Calculated properties

ScInO2Se (P2/m) by MACE-MPA-0 (machine-learned potential) -> average volume per atom 18 A^3/atom
YNbO4 (P-4m2), at 12 GPa by DFT-PBE -> average volume per atom 11 A^3/atom [experiment: YNbO4 (C2/c) at ambient pressure: volume 12.22 Å³/atom (diffraction)]